Calculated properties

hafnium(IV) chloride (HfCl₄) in P2/c by vdW-DF-cx -> average electron effective mass 2.42 m0
PtSSe, two-dimensional structure, two layers, parallel, Se over Se by DFT (LDA) (remark: doubtful) -> ionization energy 5.87 eV
Bi2Te3, sheet, two layers, turned 180°, Te over Te by DFT (LDA) -> conduction band minimum below the vacuum level 4.59 eV
AuAgIn2 in Pmma by DFT-PBEsol -> density 10.13 g/cc, average nearest-neighbor distance 2.822 angstrom, length of lattice vector a 5.640 angstrom, unit-cell parameter b 4.421 angstrom, c lattice constant 7.029 angstrom, average distance from In to its 6 nearest neighbors 2.829 angstrom
Bi₂Se₂Te, two-dimensional structure by LAK -> ionization energy 6.19 eV
anti-Ruddlesden–Popper Ca₄As₂O in I4/mmm by PBE0@PBE -> calculated band-gap energy 2.74 eV
AlGaP2 in P-4m2, 1 + 1 superlattice by PBE+D3 -> orientationally averaged effective hole mass (harmonic average) 0.282 m0
Al2SeS, sheet, two layers, parallel, Se over S by DFT (LDA) -> calculated band-gap energy 1.68 eV
GaSe, sheet, two layers, parallel, Se over a hollow by revPBE+D3(BJ) -> conduction band minimum below the vacuum level 3.73 eV
Ag2InGaSe4 in I-4, 3 + 3 superlattice by SevenNet-0 (machine-learned potential) -> average volume per atom 27.4 A^3/atom
Ga₂In₂Sb₃As in Cm, 1 + 1 superlattice by DFT-PBE -> density 5.329 g/cc, average nearest-neighbor distance 2.650 angstrom, length of lattice vector a 16.57 angstrom, unit-cell parameter b 4.464 angstrom, c lattice constant 7.697 angstrom, β (conventional cell) 117.6 deg
PbTaS₂ in P6₃/mmc by DFT-PBEsol -> heat of formation -0.95 eV per atom
TiNb₂CN₂ in Pm by PET-OMAD-S (machine-learned potential) -> heat of formation -1.00 eV per atom
Al₅Nb in P6₃22 by DFT-PBE (remark: doubtful) -> electronic density of states near the Fermi level (within about 0.4 eV) 0.496 states/eV per atom
TiCo2Al in P4/mmm by DFT-PBE -> electronic density of states near the Fermi level (within about 0.4 eV) 0.583 states/eV per atom, DOS spin polarization near EF 34.10 %, highest spin magnetic moment among all atomic sites 0.537 Bohr magnetons [experimental value: TiCo2Al (Fm-3m): ordered moment 0.35 μB (for Co)]
MoWS₂TeSe in P3m1, 1 + 1 superlattice by PBE+D3(BJ) (remark: doubtful) -> average electron effective mass 0.54 m0
Sn₂SiGeC₄ in P3m1, 1 + 1 superlattice by DFT-PBE -> average electron effective mass 0.33 m0
SnSiO₄ in Pmn2₁ by MACE-MPA-0+D3(BJ) (machine-learned potential) -> average volume per atom 10.1 A^3/atom
WSSe, two-dimensional structure, two layers, parallel, S over Se by DFT (LDA) (remark: doubtful) -> ionization energy 4.69 eV
cristobalite-like germanium(IV) selenide in I4̄2d by DFT-PBEsol -> average volume per atom 26.8 A^3/atom
SnSeTe, two-dimensional structure, two layers, parallel, Te over Te by LDA (VWN) -> electronic density of states near the Fermi level (within about 0.2 eV) 0.354 states/eV per atom
Ga₂PSb in Cm by PET-OMAD-S (machine-learned potential) -> average volume per atom 24.0 A^3/atom
NbTaC in P3m1 by SevenNet-0 (machine-learned potential) -> C44 47.01 GPa, VRH Poisson's ratio 0.370, longitudinal sound velocity vl (polycrystalline) 5.359 km/s, polycrystalline shear wave velocity 2.434 km/s, Debye temperature ΘD from the average sound velocity 337.5 K
MoSSe, two-dimensional structure, two layers, turned 180°, Se over S by hybrid DFT (HSE06) -> calculated Eg^dir 1.488 eV